First-principles data

Heusler Co$_{2}$MnSi; HSE06; density of electronic states g(E) within roughly 0.2 eV on either side of the Fermi level: 0.227 states/eV per atom; spin polarisation near the Fermi level: 53.11 %; maximum local spin moment: 3.475 Bohr magnetons [measured: ordered moment 3.57 μB (Heusler, for Mn)]
monoclinic Fe$_{2}$NiPd (C2/m, monoclinic); r²SCAN; V/N: 13 Å3/atom
tetragonal molybdenum monoboride; r²SCAN; V/N: 10 Å3/atom [measured: volume 10.23 Å³/atom (diffraction)]
cubic AgAlC$_{4}$N$_{4}$ (P$\bar{4}$3m, cubic); r²SCAN; minimum optical phonon frequency ω$_{min}$ at the Γ point (imaginary modes negative): 29.57 cm⁻¹; mean clamped-ion dielectric constant: 2.201; n$_{avg}$ (long-wavelength limit, mean over directions): 1.484; Δn (n$_{e}$ − n$_{o}$): 0.000
chalcopyrite copper indium telluride, +1.8% shear strain between [110] and [001]; r²SCAN; elastic strain energy: 0.916 meV/atom; shear stress: 0.539 GPa
MnP-type NiSi (Pnma), +2% biaxial strain in the (100) plane, other dimensions held; MS-PBEl; elastic strain energy: 10.73 meV/atom; direction-averaged in-plane stress σ$_{ip}$ (positive for tension): 6.898 GPa
half-Heusler LiMgP; PET-OMat-S (machine-learned potential); V/N: 18 Å3/atom
rhombohedral AsIPb$_{2}$ (R3m, rhombohedral), on the lattice of Ca2AsI; PBEsol; density of electronic states g(E) within roughly 0.2 eV on either side of the Fermi level: 0.058 states/eV per atom
cubic AgCaGaLa (F$\bar{4}$3m, cubic); HSE06; density of electronic states g(E) within roughly 0.2 eV on either side of the Fermi level: 0.514 states/eV per atom; Fermi-surface average of v$_{F}$: 5.262 10⁵ m/s
tetragonal AlInLa$_{2}$O$_{2}$Sr$_{4}$ (I4/mmm, tetragonal); r²SCAN (remark: without LO-TO splitting); highest optical phonon frequency at Γ: 336 cm⁻¹
orthorhombic AlBaSnZn$_{2}$ (Fmm2, orthorhombic); r²SCAN; lattice constant c: 11.17 Å; mass density: 5.698 g/cm3; nearest-neighbor distance averaged over all atoms: 2.844 Å; average distance from Al to its 5 nearest neighbors: 2.672 Å
tetragonal CuGa$_{2}$Ir$_{2}$MnTi$_{2}$ (P$\bar{4}$m2, tetragonal); HSE06; ΔE$_{f}$: -0.5 eV per atom
rhombohedral InLaS$_{2}$ (R$\bar{3}$m, rhombohedral); PBEsol; ΔE$_{f}$: -1.4 eV per atom
ScIn2N3 (P3m1); MGGAC (remark: doubtful); hole conductivity effective mass (directional harmonic mean): 0.767 m_e
tetragonal Cu$_{2}$MgSc (P4/mmm, tetragonal); PBEsol (remark: without LO-TO splitting); highest optical phonon frequency at Γ: 267 cm⁻¹
tetragonal InPt$_{2}$Sc (I$\bar{4}$m2, tetragonal); MACE-MPA-0 (machine-learned potential); Hill-averaged shear modulus G$_{H}$: 37.21 GPa; modulus of elasticity (Hill average): 102.4 GPa; C11: 179.5 GPa; C12: 143.2 GPa; C13: 100.7 GPa; C33: 189.7 GPa